{"compound": "monoclinic ZnAlSbTe", "space_group": "Cc", "method": "an optimally tuned hybrid (PBE-based)", "tuned share of exact exchange at short range [%]": 30.7, "spread of the Wannier function that it's tuned on [Å²]": 4.34}
{"compound": "cubic CaPdGe3", "space_group": "Pm-3n", "method": "DFT (PBEsol)", "density [g/cm³]": 6.46, "states at Fermi level [per eV per atom]": 0.28}
{"compound": "tetragonal K3MoO5", "space_group": "I4/mmm", "method": "r2SCAN meta-GGA", "volume [Å³/atom]": 20}
{"compound": "trigonal BiZnAsO6", "space_group": "P-31c", "system": "(2-1-14) surface", "method": "r2SCAN meta-GGA", "surface energy [J/m2]": 0.8}
{"compound": "NiGeTeO6", "space_group": "P312", "method": "r2SCAN+U", "bulk modulus [GPa]": 160}
{"compound": "rhombohedral Na2LuBiTe4", "space_group": "R-3m", "method": "r2SCAN+rVV10", "calculated least direct gap [eV]": 1.73}
{"compound": "tetragonal MgRuSi", "space_group": "P4/nmm", "system": "(0 0 1) surface, sites: 2", "method": "the study of adsorption in the RPA (on RPBE's orbitals and structures)", "energy of CO on one atom less that at its best other site, in the RPA [eV]": -0.14}
{"compound": "tetragonal TiVCN", "space_group": "P4/nmm", "system": "(0 0 1) surface, slab: large", "method": "r2SCAN meta-GGA", "adsorption energy of H by r2SCAN [eV]": 0.34}
{"compound": "Ca3MoO6", "space_group": "R-3c", "method": "r2SCAN+U", "formation energy [eV/atom]": -2.9}
{"compound": "cubic HfO2 (hafnium oxide)", "space_group": "Pa-3", "system": "(3 1 2) surface", "method": "r2SCAN meta-GGA", "remark": "perhaps lowered by a distortion", "surface energy [J/m2]": 1.2}
{"compound": "Hf3TiGe7TcF32", "space_group": "Cm", "method": "r2SCAN+rVV10", "density [g/cm³]": 4.56}
{"compound": "orthorhombic Ba4Pd2TiO8", "space_group": "Immm", "method": "HSE06 hybrid DFT", "formation energy [eV/atom]": -2.3}
{"compound": "orthorhombic Y2Cu2O5", "space_group": "Pnma", "experiment": "Y2Cu2O5 (Pna21): formation enthalpy = -2210 kJ/mol (powder, 298.15 K)", "method": "r2SCAN+U", "formation energy [eV/atom]": -2.5}
{"compound": "rhombohedral Ta3BeB5", "space_group": "R32", "method": "the RPA on formation and cohesion (on r2SCAN's orbitals)", "formation energy by the RPA [eV per atom]": -0.70, "cohesive energy by the RPA [eV per atom]": 6.86}
{"compound": "monoclinic K2TiO2(O2)", "space_group": "Cc", "method": "HSE06 hybrid DFT", "magnetic moment [μB/atom]": 0.0}
{"compound": "monoclinic YThSi2", "space_group": "C2/c", "system": "(0 0 1) surface", "method": "RPBE", "remark": "on (001), with the saddle 0.06 eV below the gas", "barrier to splitting gaseous N2 in RPBE [eV]": 0.00}
{"compound": "NiCu5Ge2", "space_group": "P4/mmm", "method": "r2SCAN meta-GGA", "density [g/cm³]": 8.95, "energy above competing phases [meV/atom]": 62, "cohesive energy [eV/atom]": 3.99, "states at Fermi level [per eV per atom]": 0.36}
{"compound": "TlNi2GeO3(AsO4)", "space_group": "P31c", "method": "r2SCAN+U+rVV10", "magnetic moment [μB/atom]": 0.0}
{"compound": "orthorhombic MgZnTa4O12", "space_group": "Cmmm", "method": "HSE06 hybrid DFT", "density [g/cm³]": 8.11, "energy above competing phases [meV/atom]": 4}
{"compound": "cubic DyPdCu4", "space_group": "F-43m", "method": "r2SCAN meta-GGA", "shear modulus [GPa]": 48, "Young's modulus [GPa]": 129}
{"compound": "hexagonal CaTe (calcium telluride)", "space_group": "P6_3/mmc", "experiment": "CaTe (rock-salt, Fm-3m): bulk modulus = 42 GPa", "method": "r2SCAN+rVV10", "bulk modulus [GPa]": 42}
{"compound": "AcCu7In6O14", "space_group": "R-3", "method": "HSE06 hybrid DFT", "magnetic moment [μB/atom]": 0.0}
{"compound": "Heusler Fe2TiSn", "space_group": "Fm-3m", "method": "r2SCAN meta-GGA", "shear modulus [GPa]": 74, "Young's modulus [GPa]": 188}
{"compound": "monoclinic Li2Al2TiSi3O12", "space_group": "P2_1", "method": "HSE06 hybrid DFT", "calculated least direct gap [eV]": 5.68}